compound  space group  system  method  remark  calculated band gap [eV]  experiment
Mg2ZnO3  P-3m1  (10-10) surface, 10.4 Å film  PBE+D3(BJ)  doubtful: the gap is so narrow that the bands may be crossed or inverted  0.0  -
WMoSe2S2  P3m1  -  LDA (VWN)  -  0.7  WMoSe2S2 (alloy, P63/mmc): optical gap = 1.74 eV (nanostructure, UV-Vis absorbance)
PbHgSe2  R3m  -  HSE06@PBE  -  1.0  -
cubic zinc selenide  -  (110) facet, 6.0-Å-thick slab  GLLB-SC  -  3.5  bulk ZnSe (F-43m): band gap = 2.6 eV (300 K)